DFT results

## PtCuAl3 (I4mm)
PBEsol results
mass per unit volume: 7.936 g/cm3
mean nearest-neighbour (NN) spacing: 2.623 Å
length of lattice vector a: 2.813 Å
cell length c: 17.96 Å
Pt-site bond length averaged over the 13 nearest neighbours: 2.775 Å

## Cd2SeTe (R3m)
MACE-MPA-0 (machine-learned potential) results
Debye temperature Θ_D from the average sound velocity: 161.2 K

## AgCu3In2 (No. 38)
MACE-MPA-0 (machine-learned potential) results
lowest ω_opt(Γ) (< 0 if imaginary): -36.62 cm-1

## cubic K3Bi (Fm-3m), -1% uniaxial strain along [110]
SevenNet-l3i5+D3(BJ) (machine-learned potential) results
lowest ω_opt(Γ) (< 0 if imaginary): 62.86 cm-1

## Y2CoCrO6 (P21/c)
PBE+U results
highest spin moment of any atom: 2.900 μB

## Al3N7Sc4 (No. 166), -1% biaxial strain in the (0001) plane
r²SCAN results
volume per atom: 9.9 Å3/atom

## C54-titanium disilicide, -2% uniaxial strain along [001]
PBEsol results
length of lattice vector a: 4.793 Å
b lattice parameter: 8.200 Å
cell length c: 8.338 Å
mass per unit volume: 4.217 g/cm3
mean nearest-neighbour (NN) spacing: 2.495 Å
minimum first-shell distance around Ti: 2.505 Å
experiment: TiSi2 (Fddd): a = 4.8, b = 8.27, c = 8.55 Å (quoted from Rosenkranz and Frommeyer, on the paper's own axes); unstrained TiSi2 (Fddd): density = 4.07 g/cm³

## ordered Mg0.5Cd0.5SnO3 (No. 146)
PET-OMAD-S+D3(BJ) (machine-learned potential) results
volume per atom: 11.9 Å3/atom

## ordered In0.5Sc0.25Al0.25N (No. 82)
MACE-MPA-0 (machine-learned potential) results
bulk elastic modulus: 126 GPa

## Ag3CoIn2O6 (No. 12)
LDA results
remark: doubtful: the gap is so narrow that the bands may be inverted
CBM effective mass: 0.40 m_0

## fluorite-type nickel disilicide, -2% uniaxial strain along [110]
PBE results
DOS near E_F (about ±0.2 eV): 0.294 states/eV per atom
average Fermi velocity: 6.417 10⁵ m/s

## AgIrMo4Pt2 (No. 25)
LDA results
ΔH_f: -0.14 eV atom⁻¹

## Al2TaNbO8 (Cm), +3.6% biaxial strain in the (001) plane
PBEsol results
CBM effective mass: 1.72 m_0

## ordered W0.75Mo0.25O3 (No. 99), -2% biaxial strain in the (001) plane
PBEsol results
volume per atom: 13.7 Å3/atom

## 3C-aluminium nitride, +1.5% uniaxial strain along [111], other dimensions held
GW (G0W0 from PBE) results
calculated bandgap: 4.64 eV
experiment: unstrained AlN (zincblende, F-43m): band gap = 5.34 eV

## B1 sodium bromide, +1.2% biaxial strain in the (001) plane
PBE results
volume per atom: 27.8 Å3/atom
experiment: unstrained NaBr (Fm-3m): volume = 26.64 Å³/atom (diffraction)

## KO6Ru2Sc (No. 121)
PBEsol results
volume per atom: 11.2 Å3/atom

## Ga2TeSe (R3m), -3.6% biaxial strain in the (0001) plane, other dimensions held
LDA results
remark: without LO-TO splitting
maximum zone-center phonon frequency (no LO-TO splitting): 312 cm-1

## CuFeLa4O8 (No. 65), +1.6% biaxial strain in the (010) plane
PET-OMat-S (machine-learned potential) results
volume per atom: 15.1 Å3/atom

## SiC (P3m1)
PBE results
volume per atom: 10.9 Å3/atom
experiment: SiC (R3m): volume = 10.35 Å³/atom (diffraction)

## GeN8PbSi3Sn (No. 6)
HSE06@PBE results
calculated bandgap: 2.26 eV

## cobalt diiodide (CoI2), sheet
PET-OMat-S (machine-learned potential) results
remark: without LO-TO splitting
maximum zone-center phonon frequency (no LO-TO splitting): 188 cm-1

## trigonal elemental selenium (No. 154)
RPBE results
calculated bandgap: 1.01 eV
experiment: band gap = 1.87 eV (trigonal)

## BaCaIrO4 (No. 107), on the lattice of BaSrIrO4
PBEsol results
DOS near E_F (about ±0.2 eV): 0.568 states/eV per atom
spin polarization P close to the Fermi level: -4.10 %
highest spin moment of any atom: 0.090 μB

## CaGeMoO6 (No. 149)
PBE results
ΔH_f: -2.11 eV atom⁻¹

## WMoO4 (Cmmm), +1.5% uniaxial strain along [010]
r²SCAN results
DOS at the Fermi level: 0.272 states/eV per atom
elastic strain energy: 4.853 meV/atom
tension-positive uniaxial stress: 9.472 GPa

## ordered SnS1.25Te0.75 (No. 8)
HSE06 results
calculated bandgap: 0.00 eV

## ordered GaP0.25As0.75 (No. 115)
PBEsol results
remark: without LO-TO splitting
maximum zone-center phonon frequency (no LO-TO splitting): 348 cm-1

## WCu (R-3m), -1.5% biaxial strain in the (0001) plane
EAM (force field) results
elastic strain energy: 7.072 meV/atom
average in-plane stress (tensile positive): -5.103 GPa

## ordered Sc0.5Al0.25In0.25N (No. 74), Imma order with 62% unlike pairs
PET-MAD-S 1.6 (machine-learned potential) results
volume per atom: 10.9 Å3/atom

## hcp hafnium metal (No. 194)
PBE results
DOS near E_F (about ±0.2 eV): 0.797 states/eV per atom
average Fermi velocity: 3.647 10⁵ m/s

## half-Heusler titanium cobalt antimonide
GW (G0W0 from PBE) results
calculated bandgap: 1.42 eV